Benchmark for CsCuS4 (P212121)

Volume: measured: 25.62 Å³/atom (diffraction) | calculated: HSEsol 25.85 Å³/atom; HSE 27.92 Å³/atom; r²SCAN 26.77 Å³/atom; r2SCAN+rVV10 25.47 Å³/atom